Calculated properties

Calculations on Y₂GaC (space group R3̄m) with PET-OMat-S (machine-learned potential) yield a V/N of 21.4 Å^3/atom.

Calculations on ordered Sc₀.₂In₀.₈N (space group I4̄m2) with HSE06 yield a V/N of 15.2 Å^3/atom.

Calculations on CsVCl₆ (space group C2/m) with PBEsol yield a V/N of 29.7 Å^3/atom.

Calculations on scheelite-type BaWO4 (space group I41/a) (at 4.5 GPa) with r²SCAN yield a V/N of 15.8 Å^3/atom.

Calculations on Ga₃Al₂PAs₄ (space group R3m) (-2.4% uniaxial strain along [11-20]) with HSE06 yield a V/N of 22.1 Å^3/atom.

Calculations on ZnMoO4 (space group P21/c) (-1% biaxial strain in the (001) plane) with r²SCAN yield a V/N of 25.9 Å^3/atom. When unstrained ZnMoO4 (P-1) is measured, the volume is 14.27 Å³/atom (diffraction).

Calculations on GeSiN2O (space group Cm) with PET-MAD-S 1.6+D3(BJ) (machine-learned potential) yield a V/N of 12.7 Å^3/atom.

With LDA, we obtain for Cu₂CdSnS₂Se₂ (space group C2) (+0.75% biaxial strain in the (001) plane) a V/N of 21.8 Å^3/atom.

With r²SCAN+D3(BJ), we obtain for ScSb₃Se₄Te₂ (space group Pm) a V/N of 28.3 Å^3/atom.

With r²SCAN, we obtain for RbYS₂ (space group P6₃/mmc) a V/N of 27.4 Å^3/atom. Measurements on RbYS2 (R-3m) find a volume of 26.95 Å³/atom (302 K, diffraction).

Calculations on cadmium hafnate (space group R3̄) with r²SCAN yield a V/N of 13.1 Å^3/atom.

With PET-OMat-S (machine-learned potential), we obtain for LaPt₄Al₃ (space group R3̄m) a V/N of 18.0 Å^3/atom.

With PBEsol, we obtain for MgY₂SiO₆ (space group I4/m) a V/N of 10.1 Å^3/atom.

Calculations on Cu₂ZrP₂ (space group P3̄m1) (+1.5% uniaxial strain along [0001]) with HSE06 yield a V/N of 15.7 Å^3/atom.

Calculations on Ca₄N₂ClI (space group P6̄m2) (-2% uniaxial strain along [11-20]) with HSE06 yield a V/N of 20.7 Å^3/atom.

Calculations on MgZr₂Au₃ (space group P4/mmm) with EAM (force field) (remark: doubtful: it relaxed to a cell whose proportions differ from the given one's by over 8%) yield a V/N of 20.6 Å^3/atom.

With PBEsol, we obtain for RbPtO₆Cl (space group P312) a V/N of 14.5 Å^3/atom.

Calculations on Ni4CuAgAl6 (space group C2/m) with MACE-MPA-0 (machine-learned potential) yield a V/N of 12.9 Å^3/atom.

Calculations on ordered InAs₀.₂₅Sb₀.₇₅ (space group P3m1) with mBEEF yield a V/N of 33.5 Å^3/atom.

With r²SCAN+rVV10, we obtain for TiMo₂Al₉ (space group Fmmm) a V/N of 15.0 Å^3/atom.

With r²SCAN, we obtain for In₂AlGaNAs₃ (space group Cm) a V/N of 21.7 Å^3/atom.

With PBEsol, we obtain for hexagonal iron germanide a V/N of 13.8 Å^3/atom. When FeGe (P213) is measured, the volume is 12.89 Å³/atom (diffraction).

Calculations on Sr₂Au (space group I4/mmm) with SevenNet-l3i5 (machine-learned potential) yield a V/N of 36.6 Å^3/atom.

With optB86b-vdW, we obtain for ZrPd₃ (space group Pm3̄m) a V/N of 15.9 Å^3/atom. Experimentally, ZrPd3 (P63/mmc) has a volume of 15.74 Å³/atom (diffraction).